Q: What does r²SCAN+rVV10 give for Li₅Te₄F (space group I4̄, #82)?
A: The calculated bandgap energy is 0.0 eV.

Task: estimate the HSEsol result for RbNaAl2Te4 (space group P4/mcc).
Answer: calculated bandgap energy 2.2 eV

Q: What does HSE06 give for ordered CdSe₀.₂₅S₀.₇₅ (space group I4̄2m, #121)?
A: The calculated bandgap energy is 1.9 eV.

Task: estimate the HSE06 result for Tl₂CaSe₂ (space group R3̄m, #166).
Answer: calculated bandgap energy 1.3 eV

Task: estimate the r2SCAN result for Rb₂Na₂Se (space group R3̄m, #166).
Answer: calculated bandgap energy 0.0 eV

Task: estimate the DD-RSH-CAM with spin-orbit coupling result for Ca₂NiPdO₆ (space group C2/m, #12).
Answer: calculated bandgap energy 2.4 eV

Q: What does HSE06 give for lanthanum selenite (space group Cc, #9)?
A: The calculated bandgap energy is 5.5 eV.

Q: What does HSE06 give for AuBSe₂ (space group I4̄2d, #122)?
A: The calculated bandgap energy is 1.6 eV.

Task: estimate the r²SCAN+rVV10 result for MgTiN₂ (space group I4̄2d, #122).
Answer: calculated bandgap energy 2.6 eV

Q: What does HSEsol give for Mg3HfTaN5 (space group P-1)?
A: The calculated bandgap energy is 1.8 eV.

Q: What does HSE06 give for PbP₂N₄ (space group Ama2, #40)?
A: The calculated bandgap energy is 4.2 eV.

Task: estimate the HSE06 result for SrLaAgTe3 (space group Pnma).
Answer: calculated bandgap energy 1.6 eV

Measurements on GeSe2 (P21/c) find a band gap of 2.5 eV (crystalline).
Task: estimate the HSE06+D3 result for high-temperature germanium diselenide.
Answer: calculated bandgap energy 2.4 eV

When CdTe (F-43m) is measured, the band gap is 1.56 eV (bulk).
Task: estimate the HSE06 result for CdTe (space group Pm-3n).
Answer: calculated bandgap energy 1.5 eV

Q: What does DD-RSH-CAM with spin-orbit coupling give for Ba₃Zn₇O₁₀ (space group Cmc2₁, #36)?
A: The calculated bandgap energy is 4.8 eV.

Q: What does HSE06 give for CuAuInAlTe4 (space group I-4)?
A: The calculated bandgap energy is 0.8 eV.

Q: What does r²SCAN+U give for Fe2SiO4 (space group Pnma)?
A: The calculated bandgap energy is 2.5 eV.

Q: What does r²SCAN+rVV10 give for Cs₂OTe₂ (space group Cc, #9)?
A: The calculated bandgap energy is 1.1 eV.

Task: estimate the r2SCAN result for In5Mo2S4 (space group R-3m).
Answer: calculated bandgap energy 0.0 eV

Task: estimate the r2SCAN result for BaSnTe₂ (space group R3̄m, #166).
Answer: calculated bandgap energy 1.6 eV

Task: estimate the r²SCANh result for Cs₂RbHf₃Ge₃SbO₁₆ (space group Cmc2₁, #36).
Answer: calculated bandgap energy 5.2 eV

Experiment gives SnO2 (rutile, P42/mnm) a band gap of 3.8 eV (powder, UV-vis-NIR diffuse reflectance).
Task: estimate the HSE06 result for tin dioxide (space group C2/m, #12).
Answer: calculated bandgap energy 3.0 eV

Task: estimate the DD-r²SCANH with spin-orbit coupling result for KBaBiTeO₆ (space group R3, #146).
Answer: calculated bandgap energy 3.0 eV

Q: What does r²SCAN0 give for Na₆Ho₈O₁₂(O₂)₃ (space group P2₁/c, #14) (remark: 4f levels left out)?
A: The calculated bandgap energy is 6.0 eV.

Q: What does HSE06 give for Ga₂Ge₃Se (space group I4̄m2, #119)?
A: The calculated bandgap energy is 0.3 eV.

Q: What does r2SCAN give for ordered Sr₀.₅Ca₀.₅O₂ (space group C2/m, #12)?
A: The calculated bandgap energy is 3.6 eV.

Task: estimate the HSE06 result for diphosphorus trisulfide (space group P2₁/c, #14).
Answer: calculated bandgap energy 2.8 eV

Task: estimate the G0W0 with spin-orbit coupling result for AlGeSe₃ (space group R3̄, #148).
Answer: calculated bandgap energy 2.3 eV

Task: estimate the HSE06 result for Tl₄MgTe₇ (space group P4̄2₁m, #113).
Answer: calculated bandgap energy 0.0 eV

Q: What does HSE06 give for Ca₇Sn₂Bi₂ (space group R3̄m, #166)?
A: The calculated bandgap energy is 1.1 eV.

Task: estimate the r²SCAN+U result for Mn₄Ti₃Ge₅O₂₀ (space group P1̄, #2).
Answer: calculated bandgap energy 2.7 eV

Q: What does r²SCAN+rVV10 give for CdBeTe₂ (space group I4̄2d, #122)?
A: The calculated bandgap energy is 2.3 eV.